Simulation summary

BaAl4Se7 (space group Pc, no. 7) was studied in vdW-DF-cx, where its energy of formation equals -1.10 eV/atom.
Within HSE06, corrected for spin-orbit coupling, Na3WO4Cl (space group P4/nmm, no. 129) is found to have an energy of formation of -2.12 eV/atom.
LaVO4 (space group P21/c) was studied in RPBE, where its calculated band gap equals 3.45 eV. In experiments on it, the band gap is 3.5 eV (monoclinic monazite, powder).
Within r2SCAN+rVV10, greenockite (CdS) (remark: of the electrons alone, at long wavelengths) is found to have a refractive index of 2.33 and a birefringence of 0.0169. As measured, it has a refractive index of 2.5 (average index) and a size of the birefringence of 0.017 (single crystal, at 1400 nm).
Within HISS, α-Mg3Sb2 (based on the r²SCAN-rVV10 crystal structure) is found to have a calculated least direct gap of 2.10 eV.
Cs5P5Se12 (space group P-4, no. 81) was studied in DFT-PBEsol, where its calculated least direct gap equals 1.45 eV. In the lab, it shows an optical gap of 2.17 eV (approximate, absorption edge).
V2AlC MAX phase (space group P63/mmc) was studied in revPBE+D3, where its longitudinal speed of sound equals 8.77 km/s, its transverse speed of sound equals 5.40 km/s and its Debye temperature equals 787 K. When it is measured, the longitudinal speed of sound is 7.989 km/s (polycrystal, ultrasonic speeds of sound), the transverse speed of sound is 4.913 km/s (polycrystal, ultrasonic speeds of sound) and the Debye temperature is 696 K (polycrystal, from elastic constants, ultrasonic speeds of sound).
Within DFT-PBEsol, rhombohedral TiF3 is found to have an energy of formation of -3.34 eV/atom. Measurements on TiF3 (R-3c) find a formation enthalpy of -1435 kJ/mol (298 K).
demicheleite-(Cl) (BiSCl) (space group Pnma, no. 62) was studied in r2SCANh, where its energy of formation equals -0.77 eV/atom. As measured, it has a formation enthalpy of -208 kJ/mol (give or take 0.023, at 298 K, from decomposition pressures).
Within r2SCAN+U, helvite (Be3Mn4Si3O12S) is found to have a spin moment of Mn of 4.11 μB.
Heusler Ni2ZrSn was studied in BLYP, where its lattice constant a equals 6.414 Å. Measurements on it find a = 6.27 Å (MnCu2Al type (Heusler), X-ray powder diffraction).
Within PBE0, skutterudite EuRu4Sb12 is found to have a Debye temperature of 313 K. Experiment gives it a Debye temperature of 262 K (filled skutterudite, single crystal, calorimetric, fitted together with an Einstein mode).
PdCrO2 delafossite was studied in BEEF-vdW, where its energy of formation equals -1.41 eV/atom.
CoGa2O4 (space group Imma, no. 74) was studied in DFT-HSE06, where its spin moment of Co equals 2.60 μB.
Within PBE0, RTP (RbTiO(PO4)) is found to have a calculated least direct gap of 5.69 eV. In experiments on RbTiO(PO4) (Pna21), the optical gap is 3.22 eV (along c, polarized transmission).
Within revTPSS, YFe3 (space group R-3m, no. 166) is found to have an energy of formation of 0.01 eV/atom.
Within rVV10, scheelite-type BaWO4 (space group I41/a, no. 88) is found to have a bulk modulus of 65 GPa. When it is measured, the bulk modulus is 57 GPa.
tetragonal BaO2 (space group I4/mmm) was studied in B3LYP, where its volume equals 17.2 Å³/atom. Experiment gives it a volume of 16.52 Å³/atom (diffraction).
Within r2SCAN0, KCu4AsS4 (space group P21, no. 4) is found to have a lattice constant a of 6.572 Å, a lattice constant b of 6.430 Å, a lattice constant c of 9.573 Å and a cell angle β of 103.67 degrees.
Within HSEsol, orthoferrite YbFeO3 (space group Pnma) is found to have a calculated least direct gap of 3.54 eV. Experimentally, YbFeO3 (Pnma) has an optical gap of 2.1 eV (orthorhombic).
GaSb was studied in r2SCAN+rVV10, where its bulk modulus equals 56 GPa. In experiments on GaSb (F-43m), the bulk modulus is 56.3 GPa (zincblende).
2H-MoSe2 was studied in BLYP (remark: it relaxed far from the starting structure), where its lattice constant a equals 3.412 Å and its lattice constant c equals 23.847 Å. When it is measured, a = 3.289, c = 12.96 Å (2H hexagonal, single crystal, single-crystal XRD).
Within CAM-B3LYP, Pb2O3 (space group P21/c, no. 14) (at the r²SCAN equilibrium geometry) is found to have a calculated band gap of 4.64 eV.
Within r2SCAN0, monoclinic CrCl3 is found to have a calculated band gap of 5.21 eV. As measured, CrCl3 (C2/m) has an optical gap of 3.1 eV (monoclinic layered, optical transmission).
Within optB88-vdW, ThO2 (space group Fm-3m, no. 225) is found to have an elastic constant C33 of 355 GPa, an elastic constant C44 of 73.3 GPa and an elastic constant C66 of 73.3 GPa. Experiment gives it a C44 of 79 GPa (single crystal, ultrasonic pulse echo).
anatase TiO2 was studied in RPBE (remark: the highest of several in any direction), where its LO phonon at Γ equals 793 cm⁻¹.
Within DFT-PBE, cattierite (CoS2) is found to have a net moment of 0.33 μB/atom. Experiment gives CoS2 (Pa-3) a saturation moment per atom of 0.293 μB (pyrite).
Within HISS, Y3Ga5O12 (space group Ia-3d) (on the r2SCAN structure) is found to have a calculated band gap of 6.36 eV. As measured, it has an optical gap of 5.93 eV (8 K, host exciton peak).
Ti3SiC2 (space group P63/mmc, no. 194) was studied in LAK, where its elastic constant C33 equals 385 GPa, its elastic constant C44 equals 163 GPa and its elastic constant C66 equals 147 GPa.
KBO2 (space group R-3c, no. 167) was studied in rVV10, where its volume equals 14.1 Å³/atom. Experimentally, it has a volume of 14.37 Å³/atom (diffraction).
Cu3SbSe4 (space group I-42m) was studied in DFT-r2SCAN, where its elastic constant C33 equals 84.5 GPa, its elastic constant C44 equals 32.8 GPa and its elastic constant C66 equals 31.3 GPa.
Ba5(BO3)3F (space group Pnma) was studied in HSE06+D3, where its lattice constant a equals 7.531 Å, its lattice constant b equals 14.653 Å and its lattice constant c equals 10.213 Å. Measurements on it find a = 7.608, b = 14.83, c = 10.287 Å (293 K, diffraction, on the paper's own axes).